Simulation summary

formula & symmetry & case & theory & remark & result & experiment \\
\hline
ordered Sn$_{0.5}$Si$_{0.5}$O$_2$ & P2$_1$/c & (0 1 0) slab, 9.1 Å film & HSE06@PBE & - & calculated smallest direct gap 3.733 eV & - \\
MnSb & - & (10-10) film, about 10 Å thick, with Bi for the outermost Sb & GGA-PBEsol & - & mean distance to the nearest neighbour 2.687 Å; height between the outermost atoms 9.538 Å; distance from a replaced site to the nearest atom of the rest of the film 2.763 Å & - \\
NaBiS$_2$ (sodium bismuth disulfide) & R$\bar{3}$m & (11$\bar{2}$0) slab, 12.0 Å film & PBE+D3(BJ) & - & calculated smallest direct gap 1.686 eV & NaBiS2 (alloy, Fm-3m): band gap 1.4 eV (nanostructure, optical absorption) \\
In$_{10}$AlGaN$_{12}$ & I$\bar{4}$2m & - & PET-OMat-S (machine-learned potential) & - & energy of formation -0.10 eV per atom & - \\
WC-type NbN & P-6m2 & under +1.5% of biaxial strain in the (0001) plane & GGA-PBE & - & lattice constant a 2.999 Å; lattice constant c 2.869 Å & unstrained NbN (WC type, P-6m2): a = 2.95, c = 2.772 Å (N-deficient, NbN0.80-NbN0.90) \\
B3 aluminum monophosphide & - & (1 1 0) slab, 3.9 Å film & RPBE+D3 & - & surface energy 0.87 J/m² & - \\
ordered Hf$_{0.5}$Zr$_{0.5}$C & R$\bar{3}$m & - & GGA-PBEsol & - & energy of formation -0.97 eV per atom & - \\
Al2GaAs3 & Imm2 & (010) surface, 6.1 Å film & HSE06@PBE & - & electron affinity 4.60 eV & - \\
wurtzite indium mononitride & P6$_3$mc & (10$\bar{1}$0) slab, 12.2 Å film & r2SCAN meta-GGA & - & ionization potential 5.22 eV & - \\
Ga$_{15}$FeSe$_{16}$ & P3m1 & - & PBE+D3(BJ) & - & largest spin moment on one atom 2.819 μB & - \\
hcp elemental cadmium & - & (0001) slab, 7.9 Å film & GGA-PBE & doubtful: the k-mesh, or the interpolation on it, may be too coarse & density of states within about 0.2 eV of the Fermi level 0.386 states/eV per atom & - \\
wurtzite indium monoantimonide & P6$_3$mc & (10$\bar{1}$0) slab, 16.2 Å film & GGA-PBE & - & mean distance to the nearest neighbour 2.840 Å; distance between the film's outermost nuclei 14.13 Å; shortest distance between two atoms 2.781 Å & - \\
NiNbO$_4$ & P2/c & (0 0 1) slab, 5.0 Å film & optB88-vdW & - & electron affinity 6.47 eV & - \\
6H-carborundum & P6$_3$mc & neutral point defect V$_\text{C}$ (site 2 of 3), 48-atom cell & GGA-PBEsol & - & mean outward shift of the defect site's first shell of neighbours 0.006 Å; largest shift of a host atom 0.096 Å & - \\
ordered CuIn$_{0.5}$Al$_{0.5}$O$_2$ & P$\bar{3}$m1 & (11$\bar{2}$0) slab, 6.2 Å film & PBE+U+D3(BJ) & - & ionization potential 5.00 eV & - \\
MgO & - & (001) film, about 8 Å thick & GGA-PBEsol & - & ionization potential 5.27 eV & - \\
GeHfSiN$_4$ & Pm & - & GGA-PBE & - & mean electron mass 0.53 electron masses & - \\
PtPdSi$_2$ & Pmn2$_1$ & (0 1 0) slab, 16.7 Å film & r2SCAN meta-GGA & doubtful: it includes the strain energy of another functional's geometry & surface energy 1.67 J/m² & - \\
PrRu3C2 & P6/mmm & - & GGA-PBE & - & net moment 0.30 μB per atom & - \\
ordered Ta$_{0.25}$Nb$_{0.75}$P & C2 & - & GGA-PBE & - & shear modulus (Hill average) 116.7 GPa; Young's modulus (Hill average) 291.1 GPa; highest zone-centre vibration of the computed cell 398.6 cm⁻¹; energy of mixing from NbP and TaP in the I41md structure -1.214 meV/atom; Poisson's ratio (Hill average) 0.248; longitudinal speed of sound in a polycrystal 6.773 km/s & - \\
Mo4SOSe3Te3 & Pm & - & rev-vdW-DF2 & - & mean distance from S to its 3 nearest neighbours 2.476 Å; mean distance from O to its 3 nearest neighbours 2.114 Å & - \\
Mg2SSe & R3m & (11-20) surface, 18.2 Å film & GGA-PBE & - & ionization potential 6.42 eV & - \\
tetragonal tungsten silicide & - & (1 0 0) slab, 8.1 Å film & MACE-MPA-0 (machine-learned potential) & - & surface energy 2.80 J/m² & - \\
C40 tantalum disilicide & - & (0001) slab, 6.6 Å film & PW91 & doubtful: it includes the strain energy of another functional's geometry & surface energy 2.33 J/m² & - \\